[DFT-PBEsol] fct CoPt, +3.38% shear deformation between [100] and [001]: density of states N(E) averaged over approximately E_F ± 0.2 eV = 1.107 states/eV per atom, mean Fermi speed = 3.823 10⁵ m/s, spin polarisation in the vicinity of the Fermi level = -61.71 %, maximum spin magnetic moment on a single atom = 1.799 μB, total energy per atom referenced to zero strain = 6.956 meV/atom, shear stress = 5.102 GPa; vs experiment: CoPt (P4/mmm): ordered moment 1.7 μB (for Co, on a powder)